[r2SCAN+rVV10] BaAg2SiS4 (I222): net spin moment = 0.00 μ_B/atom
[r²SCAN] orthorhombic Ce₃B₂N₄ (Immm): volume = 13.0 Å3/atom [measured: volume = 13.40 Å³/atom (diffraction)]
[r²SCAN] eta-Ti₃NiAl₂N, neutral vacant nitrogen site (Va(N)), N-rich conditions: E_form = 4.75 eV
[r2SCAN+U+rVV10] tetragonal MgCoO₂ (110) (P4/mmm): surface energy = 1.24 J/m^2
[BEEF-vdW, on RPBE's structures] orthorhombic Sc₃MnC₄ (001) (Immm): adsorption energy ΔE_H calculated with the BEEF-vdW functional = -0.81 eV, adsorption energy ΔE_N calculated with the BEEF-vdW functional = -1.08 eV, BEEF-vdW adsorption energy of H relative to that of N = 0.27 eV
[r²SCAN] hexagonal BaSb₂O(BO₃)₂ (P6₃/m): computed band-gap energy = 3.07 eV
[r²SCAN] rhombohedral Y₄ThN₄ (R-3m): ΔEf = -1.66 eV atom⁻¹
[r2SCANh] triclinic Mg₈Hg₈Si₁₆SbAs₃₁ (P1): computed band-gap energy = 1.56 eV
[r²SCAN] orthorhombic GaHf₂₃N₁₂ (Pmm2): volume = 15.3 Å3/atom
[r²SCAN] Ni3Pt2 (Cmmm): largest local moment = 0.98 μB, magnetic polarization J = 0.63 T, unsigned degree of spin polarisation at EF = 67 %, lowest energy among non-FM spin configurations, referenced to FM = 32 meV per magnetic atom
[r²SCAN] PdTl2 (I4/mcm), (110) surface: surface energy = 0.50 J/m^2
[GGA-PBEsol] tetragonal Ga₂AsSe (P4/mmm): net spin moment = 0.00 μ_B/atom
[r²SCAN] NiTi7(CO3)16 (P-1), (1-11) surface, no spin (remark: perhaps lowered by a distortion): surface energy = 0.49 J/m^2
[HSE] Zn5TeSe4 (I-4m2): computed direct band gap = 2.07 eV
[r2SCAN+rVV10] orthorhombic BaAg₂Te₂ (110) (Pnma): surface energy = 0.59 J/m^2
[r²SCAN] orthorhombic Zr₂Be₂Zn (Cmmm): ΔEf = -0.26 eV atom⁻¹
[r²SCAN] hexagonal ZrBe₂ (P6/mmm): shear modulus μ = 101 GPa, Young's modulus E = 237 GPa
[r2SCAN (on a learned potential's structures, which DFT didn't relax again where its forces were small, with any size correction from that potential's own relaxations)] double perovskite Ca₂LuNbO₆: hydrogen interstitial migration energy along the most favorable pathway = 0.603 eV
[r²SCAN] NbV2C2 (R-3m), interstitial C: binding energy of a single interstitial C atom = -0.10 eV, lattice volume expansion due to a single carbon interstitial = 3.4 Å³, net cell magnetic moment change ΔM for one added C atom = 0.00 μB
[r²SCAN] hexagonal GdAl₃ (20-21) (P6₃/mmc): surface energy = 1.31 J/m^2
[r2SCAN+rVV10] monoclinic strontium tungsten oxide (SrWO₄) (P2₁/c): shear modulus μ = 37 GPa, Young's modulus E = 94 GPa
[r2SCAN+rVV10] hexagonal KIn₂Bi₂ (P-6m2): computed band-gap energy = 0.00 eV
[PBE0] Bi24V2O41 (P222): computed band gap including spin-orbit coupling = 3.27 eV, mass per unit volume = 8.73 g cm⁻³, energy relative to competing phases = -6 meV/atom
[r²SCAN] TaPd5 (Cmmm): net spin moment = 0.00 μ_B/atom
[r²SCAN] trigonal Ba₂₄Zr₅WO₃₆ (1-10) (P-3): E_vac − E_VBM = 1.73 eV
[GGA-PBEsol] orthorhombic Zr₂Ga₃ (Fdd2): K0 = 124 GPa
[r²SCAN] Au3Sn (I4/mmm), (111) surface (remark: perhaps lowered by a distortion): surface energy = 0.44 J/m^2
[HSE] rhombohedral ZnGaPS (R3m): valence band complexity factor Nv*K* from HSE06 = 1.3, hole mass mh along the lowest-mass direction with the HSE06 hybrid functional = 0.39 m₀, mh* in the heaviest direction (HSE06) = 2.04 m₀, HSE06 minimum direct VB1–VB2 splitting near the VBM = 0.06 eV, assured Nv*K* for holes (HSE06) = 1.3, assured DOS mass md* for holes from HSE06 = 0.63 m₀
[r²SCAN] trigonal V₂Mn₃Ga (P-3m1): mass per unit volume = 6.82 g cm⁻³, energy relative to competing phases = -12 meV/atom, atomisation energy per atom = 3.93 eV atom⁻¹, total DOS at the Fermi energy = 0.52 per eV per atom
[r²SCAN] orthorhombic In₁₂V₃TcO₂₈ (Imm2): shear modulus μ = 63 GPa, Young's modulus E = 168 GPa
[r²SCAN] Sc2AlSi (Amm2): shear modulus μ = 59 GPa, Young's modulus E = 145 GPa
[HSE] orthorhombic strontium indium oxide (SrIn₂O₄) (Pnma): computed band-gap energy = 3.46 eV [measured: band gap = 3.6 eV (tunnel structure)]